| Formula | Symmetry | Functional | Average volume per atom [Å³ per atom] | observed |
|---|---|---|---|---|
| ZrSeS | P3m1, #156 | r2SCAN+rVV10 | 24.2 | - |
| Ga$_{12}$Pr$_4$Li | Im$\bar{3}$m, #229 | r²SCAN | 20.6 | - |
| SnP$_2$O$_6$ (tin(II) metaphosphate) | R$\bar{3}$, #148 | r²SCAN | 13.3 | - |
| Ir$_2$MgSc | Fm$\bar{3}$m, #225 | r²SCAN | 15.7 | - |
| Nb$_4$Ta$_3$Hf | Im$\bar{3}$m, #229 | r²SCAN | 18.4 | - |
| NiMn$_3$Sb$_4$ | P6$_3$/mmc, #194 | r²SCAN | 20.1 | - |
| ZnSr$_3$Si$_2$O$_8$ | C2/c, #15 | r²SCAN | 12.8 | - |
| MoSnO$_4$ | C2/c, #15 | r2SCAN+U | 15.2 | - |
| FePS$_3$ (iron phosphorus trisulfide) | C2/m, #12 | r2SCAN+rVV10 | 19.4 | volume 19.73 Å³/atom (diffraction) |
| BeBPS | Pmn2$_1$, #31 | HSE06 | 12.9 | - |
| Sc$_2$SbTe | P6$_3$/mmc, #194 | r²SCAN | 25.6 | - |
| MoTiZnO$_6$ | R3, #146 | r2SCANh | 11.3 | - |
| Na$_2$Ge$_3$P$_3$ | C2/m, #12 | r2SCANh | 24.1 | - |
| Tc$_5$Mo$_3$Zr$_4$ | P$\bar{6}$m2, #187 | r²SCAN | 17.5 | - |
| Ni$_3$GeO$_6$ | R3, #146 | r2SCAN+U | 9.4 | - |
| Ca$_7$C$_3$N$_6$F$_8$ | R$\bar{3}$m, #166 | r2SCANh | 14.0 | - |
| TaAlBa$_4$O$_8$ | P2$_1$/c, #14 | r²SCAN | 16.5 | - |
| PbSrBaRaTe$_4$ | Pmma, #51 | r2SCAN+rVV10 | 40.3 | - |
| TaSrN$_2$ | R$\bar{3}$m, #166 | r²SCAN | 13.2 | - |
| PbAs$_2$O$_6$ | P$\bar{3}$1m, #162 | r2SCAN+rVV10 | 12.6 | - |
| HfRaSe$_3$ | Pnma, #62 | r2SCAN+rVV10 | 29.1 | - |
| Ni$_3$GeTe$_2$ | P6$_3$/mmc, #194 | r2SCAN+rVV10 | 18.1 | - |
| Nb$_3$ScO | P4/mmm, #123 | PBEsol | 15.5 | - |
| PtPdIr | P$\bar{3}$m1, #164 | r2SCAN+rVV10 | 14.6 | - |
| BeB2S4 | Pc | r²SCAN | 14.3 | - |
| Mo$_{11}$Zn$_5$Li$_6$N$_{22}$ | P3m1, #156 | r2SCAN+rVV10 | 9.9 | - |
| ThGd$_2$SrAs$_4$ | P2/c, #13 | r2SCAN+rVV10 | 27.1 | - |
| BiMgLi | Cmmm, #65 | r²SCAN | 30.2 | - |
| CrSbSe4 | C2/m | r2SCAN+rVV10 | 24.0 | - |
| BaNa$_2$O | I4/mmm, #139 | r²SCAN | 29.2 | - |
| LiMgCuGa | F-43m | PBEsol | 14.2 | - |
| Zn$_2$MgSb$_2$ | P$\bar{3}$m1, #164 | r²SCAN | 23.4 | - |